We ran DFT-r2SCAN on Rh3Ge7 in Im-3m and found that its volume is 16.3 Å³ per atom. When WMoB2 in I41md is calculated with DFT-r2SCAN, the volume is 10.3 Å³ per atom. When matlockite-type BaBrF in P4/nmm, No. 129 is calculated with r2SCAN+rVV10, the volume is 24.9 Å³ per atom. In experiments on BaBrF (P4/nmm), the volume is 25.20 Å³/atom (diffraction). We ran DFT-PBE on CaTa3Mo2N4 in P21/m, No. 11 and found that its volume is 12.3 Å³ per atom.